First-principles data

GGA-PBEsol run on Y6AsBi3Sb2 in C2, +3% uniaxial strain along [100], other dimensions held finished: calculated band gap = 0.00 eV
rev-vdW-DF2 run on ordered ZnS0.75Se0.25 in Amm2 finished: ΔHf = -0.49 eV/atom
r2SCAN meta-GGA run on AgPS3 in Immm finished: electron effective mass m* = 0.55 m0
MACE-MPA-0 (machine-learned potential) run on Y2CoRu2 in Immm finished: V/N = 19.7 Å^3/atom
r2SCAN meta-GGA run on Mn2FeCo in Amm2, +1% biaxial strain in the (001) plane (remark: doubtful) finished: strain energy = 3.476 meV/atom
GGA-PBEsol run on Rb2NiF4 in I4/mmm, spins 120° spiral finished: largest atomic spin magnetic moment = 1.699 μB, magnetic energy difference E − E(FM start) = -0.526 meV per Ni atom
PBEsol+D3(BJ) run on AuSnSb in P3m1 finished: calculated band gap = 0.00 eV
MACE-MPA-0 (machine-learned potential) run on Ti2TaV3C4 in P-3m1 finished: lowest optical-branch frequency at the BZ center (negative for an imaginary mode) = -75.93 cm⁻¹
DFT-LDA run on V5In4 in I4/mmm finished: density of states within about 0.2 eV of the Fermi energy = 0.668 states/eV per atom
GGA-PBEsol run on In4Al3P5As2 in R3m finished: hole conductivity effective mass (directional harmonic mean) = 0.232 m0
r2SCAN meta-GGA run on tetragonal perovskite strontium zirconium oxide finished: V/N = 14.0 Å^3/atom [experiment: SrZrO3 (Pnma): volume = 13.79 Å³/atom (diffraction)]
GGA-PBEsol run on TaIr3 in I4/mmm finished: density of states within about 0.2 eV of the Fermi energy = 0.547 states/eV per atom, Voigt–Reuss–Hill shear modulus = 213.1 GPa, E_Hill = 531.8 GPa, C11 = 555.9 GPa, C12 = 256.8 GPa, C13 = 240.8 GPa
SOGGA run on La4Pb3 in R-3 finished: calculated band gap = 0.00 eV
HSE06+D3(BJ) run on VMo3Se6Te2 in P3m1 (remark: doubtful: it includes the strain energy of another functional's geometry) finished: ΔHf = -0.64 eV/atom
r2SCAN meta-GGA run on CoNi2Ga in P4/mmm finished: density of states within about 0.2 eV of the Fermi energy = 0.586 states/eV per atom, mean carrier speed at the Fermi energy = 2.855 10⁵ m/s, spin polarisation near the Fermi level = -62.61 %, largest atomic spin magnetic moment = 1.790 μB
rMS-RPBEl run on IrAgPtNiAl4 in Pmmm finished: density of states within about 0.2 eV of the Fermi energy = 0.318 states/eV per atom
rMS-RPBEl run on CdI2-type silicon disulfide, +6.75% shear strain between [0001] and [11-20] finished: hole conductivity effective mass (directional harmonic mean) = 0.553 m0
GGA-PBEsol run on Ta2ReS4Se2 in P3m1 finished: magnetic moment = 0.04 μB per atom
r²SCAN+D3(BJ) run on C2H6Cl2SO in P21 finished: cell parameter a = 5.604 Å, lattice constant b = 7.125 Å, unit-cell parameter c = 7.841 Å, mass density = 1.623 g/cm^3, ⟨dNN⟩ = 1.340 Å, lattice parameter β (conventional cell) = 103.1 °
GGA-PBEsol run on Ag4Zn3 in I4/mmm finished: V/N = 15.4 Å^3/atom
GGA-PBEsol run on Ba5Al6 in P-6m2 finished: lowest optical-branch frequency at the BZ center (negative for an imaginary mode) = 47.75 cm⁻¹
HSE06 hybrid DFT run on Tl6Fe2O5 in Cm, on the lattice of K6Fe2O5 finished: magnetic moment = 0.00 μB per atom
vdW-DF run on Sr2ScAgO6 in Fm-3m (remark: doubtful) finished: hole conductivity effective mass (directional harmonic mean) = 1.317 m0
revPBE0 run on ordered Sn0.625Ge0.375O in I4mm finished: calculated Eg^dir = 1.766 eV, median optical transition energy = 5.979 eV
HSE06 hybrid DFT run on BaCo6As2 in P4/mmm finished: calculated band gap = 0.00 eV
r2SCAN meta-GGA run on Sr3BiO6 in R-3, +0.5% uniaxial strain along [0001] finished: average Poisson strain = -0.098 %
r2SCAN meta-GGA run on Ti2Ta2CoAl7 in Imm2 finished: density of states within about 0.4 eV of the Fermi energy = 0.483 states/eV per atom, spin polarisation near the Fermi level = -7.56 %, largest atomic spin magnetic moment = 1.352 μB
DFT-LDA run on W2Ru3IrCo2 in Pmm2 finished: calculated band gap = 0.00 eV
r2SCAN meta-GGA run on Ca2ZnSb2 in C2/m, +2% biaxial strain in the (010) plane, other dimensions held finished: strain energy = 6.367 meV/atom, average of the two in-plane principal stresses (tension taken as positive) = 1.812 GPa
r2SCAN meta-GGA run on In2Hf2O7 in C2/m finished: mean distance between the indium site and the 6 closest atoms = 2.214 Å
mBEEF run on Hf4Si2GeZn in P-6m2 finished: ΔHf = -0.30 eV/atom
vdW-DF run on ordered Cd0.8Mg0.2S0.2Te0.8 in Cm finished: V/N = 35.5 Å^3/atom